DFT results

DFT (r2SCAN) gives CsBiN (#12) ((010) biaxial strain, ε = +2%) a cell volume per atom of 38.9 Å^3/atom.
DFT (PBEsol) gives cubic antiperovskite Mg₃NSb a cell volume per atom of 16.4 Å^3/atom.
rVV10 gives In₃AlAsSb₃ (#38) a cell volume per atom of 33.6 Å^3/atom.
DFT (r2SCAN) gives InO (indium monoxide) (#139) ((001) biaxial strain, ε = +2%) a cell volume per atom of 18.8 Å^3/atom.
DFT (r2SCAN) gives InAl₅P₄As₂ (#156) a cell volume per atom of 22.1 Å^3/atom.
DFT (r2SCAN) gives WC-type tantalum arsenide a cell volume per atom of 17.4 Å^3/atom.
r²SCAN+D3(BJ)-ATM predicts that Zn₄Sn₃GeN₈ (#1) has a cell volume per atom of 12.8 Å^3/atom.
MACE-MPA-0 (machine-learned potential) predicts that BaAgGa₃ (#42) has a cell volume per atom of 23.6 Å^3/atom.
PET-MAD-S 1.6 (machine-learned potential) gives K₂CaCdSb₂ (#115) (-1.2% strain applied along the [100] axis) a cell volume per atom of 34.4 Å^3/atom.
HSE12s predicts that Cu₃AsSe₃S (#160) (external pressure of 4 GPa) has a cell volume per atom of 19.8 Å^3/atom.
hybrid DFT (HSE06) gives Pt₂Au (#227) a cell volume per atom of 16.9 Å^3/atom.
DFT (PBEsol) gives Hf3FeCo2Pt6 (C2/m) (remark: doubtful: it relaxed to a cell whose proportions differ from the given one's by over 8%) a cell volume per atom of 14.8 Å^3/atom.
DFT (PBEsol) predicts that MgCd3Se3Te (P3m1) has a cell volume per atom of 29.1 Å^3/atom.
DFT (PBEsol) gives Ag₄NiZn₃ (#123) a cell volume per atom of 14.7 Å^3/atom.
PET-MAD-S 1.6 (machine-learned potential) gives SrPdZnGa (#8) a cell volume per atom of 22.7 Å^3/atom.
hybrid DFT (HSE06) gives Nb3Rh (Pm-3n) (-2% biaxial strain in the (111) plane) a cell volume per atom of 16.5 Å^3/atom. As measured, unstrained Nb3Rh (Pm-3n) has a volume of 16.73 Å³/atom (diffraction).